Simulation summary

## B2 IrAl (Pm-3m)
GGA-PBEsol results
volume per atom: 13 Å^3/atom

## InGa2Al2As5 (Cm), uniaxial strain ∥ [010]: +2%
PET-OMAD-S (machine-learned potential) results
volume per atom: 24 Å^3/atom

## ordered Sc0.5In0.5N (Imma)
GGA-PBE results
volume per atom: 12 Å^3/atom

## NaCl-type ZrP
GGA-PBEsol results
volume per atom: 18 Å^3/atom
experiment: volume 18.30 Å³/atom (diffraction)

## LaLuSc2O6 (P-3m1), biaxially strained by +1% in the (0001) plane
GGA-PBE results
volume per atom: 14 Å^3/atom

## CdSnMgO3 (Pmm2)
DFT-LDA results
volume per atom: 17 Å^3/atom

## berthierite (FeSb2S4) (Pnma), -1.6% uniaxial strain along [100]
GGA-PBEsol results
remark: doubtful
volume per atom: 19 Å^3/atom
experiment: unstrained FeSb2S4 (Pnma): volume 21.77 Å³/atom (diffraction)

## Ru5Si3 (Pbam), -1.2% uniaxial strain along [001]
DFT-LDA results
volume per atom: 13 Å^3/atom

## MgZn5Te6 (Cm)
MACE-MPA-0 (machine-learned potential) results
volume per atom: 31 Å^3/atom

## RuCoAl2 (P4/mmm)
DFT-LDA results
volume per atom: 12 Å^3/atom

## Ni2Ge3 (P-3m1)
PET-OMat-S (machine-learned potential) results
remark: doubtful: it relaxed to a cell whose proportions differ from the given one's by over 8%
volume per atom: 15 Å^3/atom

## HfTaC2 (R-3m), biaxially strained by -0.5% in the (0001) plane
GGA-PBE results
volume per atom: 12 Å^3/atom

## ordered CdSe0.25Te0.75 (P3m1)
GGA-PBE results
volume per atom: 35 Å^3/atom

## Sb2WO6 (Aea2), -2% biaxial strain in the (001) plane
MACE-MPA-0+D3(BJ) (machine-learned potential) results
remark: doubtful: it relaxed to a cell whose proportions differ from the given one's by over 8%
volume per atom: 14 Å^3/atom
experiment: unstrained Sb2WO6 (P-1): volume 14.04 Å³/atom (295 K, diffraction)

## TiCoGa5 (P4/mmm), +1% uniaxial strain along [001]
GGA-PBE results
volume per atom: 16 Å^3/atom

## MnSe (P63/mmc)
MS2 results
remark: not the ground state; doubtful
volume per atom: 20 Å^3/atom
experiment: MnSe (P63mc): volume 24.70 Å³/atom (diffraction)

## AuMn (Pm-3m)
WC results
remark: not the ground state
volume per atom: 16 Å^3/atom

## SiGe (P3m1), +1% biaxial strain in the (10-10) plane
r²SCAN results
volume per atom: 22 Å^3/atom

## SrPbCl4 (R-3m)
DFT-LDA results
volume per atom: 27 Å^3/atom

## Li5TaO5 (C2/m)
GGA-PBEsol results
volume per atom: 10 Å^3/atom

## SnSSe (P-3m1), biaxially strained by +0.5% in the (0001) plane
PBE+D3(BJ) results
volume per atom: 24 Å^3/atom

## ordered Cd0.5Zn0.5O (Cm)
SevenNet-0 (machine-learned potential) results
volume per atom: 15 Å^3/atom

## ordered Sn0.75Si0.25O2 (Pmmm), biaxially strained by +1% in the (010) plane
GGA-PBE results
volume per atom: 12 Å^3/atom

## YInGa2O6 (R3), biaxially strained by +2% in the (10-10) plane
SevenNet-0 (machine-learned potential) results
volume per atom: 12 Å^3/atom

## InAl2P3 (I-4m2)
GGA-PBEsol results
volume per atom: 22 Å^3/atom

## HfSe2 (P63/mmc)
rev-vdW-DF2 results
volume per atom: 25 Å^3/atom

## PtNiSi2 (Pmn21), -1% uniaxial strain along [100]
PET-OMAD-S (machine-learned potential) results
volume per atom: 13 Å^3/atom

## SbI3 (P-31m)
DFT-LDA results
volume per atom: 38 Å^3/atom
experiment: SbI3 (R-3): volume 42.20 Å³/atom (diffraction)

## ordered InSb0.8As0.2 (R3m)
PET-OMat-S (machine-learned potential) results
volume per atom: 35 Å^3/atom

## Sc2PdO3S (P-6m2)
PET-OMat-S (machine-learned potential) results
remark: doubtful: it relaxed to a cell whose proportions differ from the given one's by over 8%
volume per atom: 16 Å^3/atom

## ZrTa2NbN4 (Cmmm), 4.5 GPa
r²SCAN results
volume per atom: 11 Å^3/atom

## HfTi2O6 (C2)
GGA-PBE results
volume per atom: 21 Å^3/atom